Compound  Space group  Case  Method  Result  measured
BeV4Se8  F-43m  transition: Curie  HSE06 fit to orders  Curie temperature T_C in the mean-field approximation (energy-mapping method, HSE06) 886 K; paramagnetic Curie temperature θ_p by energy-mapping analysis with HSE06 886 K; spin-wave bandwidth (HSE06, total-energy mapping) 420 meV; spin-wave stiffness constant from a fit to HSE06 energies of magnetic configurations 219 meV Å²  -
V3O3Cl2F  I4/m  -  r2SCAN+U  mass density 3.18 g/cc; energy relative to the most stable decomposition products 33 meV atom⁻¹  -
Hf4Ru7As6  P21/m  -  DFT-r2SCAN  net spin moment 0.0 Bohr magnetons per atom  -
zincblende ZnO  -  -  DFT-r2SCAN  calculated band gap E_g 1.1 eV  band gap = 3.27 eV (zinc blende)
δ-NiIn  -  -  DFT-r2SCAN  ω_p,mid/ω_p,max (principal values) 1; α_sol (flat surface) 42 %; visible light transmittance of a film 10 nm thick 33 %; −Re(ε)/Im(ε) at a wavelength of 633 nm 0.00; spectral reflectance at 633 nm 44 %; absolute reflectance anisotropy between polarizations at 633 nm 0 points  -
Ta2TeO8  P21/c  -  DFT-HSE06  net spin moment 0.0 Bohr magnetons per atom  -
Sr2Hf7O16  R-3  -  DD-r2SCANH with spin-orbit coupling  smallest vertical gap relative to the band gap E_g, both from DD-r2SCANH 0.23 eV  -
YZr4N4  I4/m  -  r2SCAN+rVV10  E_form -1.8 eV atom⁻¹  -
NiBeSi  F-43m  -  DFT-r2SCAN  incompressibility 155 GPa  -
perovskite BaZrS3  Pnma  -  r2SCAN's bands fitted to HSE06's (with spin-orbit coupling)  E_g used (HSE06+SOC) 1.75 eV  -
Bi2SeS2  R-3m  -  DFT-r2SCAN  volume 28 Å³ per atom  -
ZrTiO4  P2/c  -  DFT-HSE06  calculated smallest valence-to-conduction band separation at the same k-point 5.15 eV; calculated E_gap with SO coupling 4.79 eV; mass density 5.35 g/cc; energy relative to the most stable decomposition products 20 meV atom⁻¹  ZrTiO4 (alloy, Pbcn): band gap = 3.65 eV (diffuse reflectance at room temperature); ZrTiO4 (orthorhombic, Pbcn): density = 5.15 g/cm³ (theoretical density from unit cell)
PdBe2  R-3m  -  DFT-PBEsol  net spin moment 0.0 Bohr magnetons per atom  -
LiInTe2  R-3m  -  r2SCAN+rVV10  E_form -0.7 eV atom⁻¹  -
K2Ba6Cd7Sn9Ge30  R3  temperature: 300  r2SCAN+rVV10  c-axis lattice thermal conductivity at room temperature from the Boltzmann transport equation with r2SCAN 0.52 W/mK  -
Ba3GaN3  P63/m  -  r2SCAN with the gap of HSE06, with independent particles  film extinction coefficient at 193 nm 1.17; film refractive index at 193 nm 2.02  -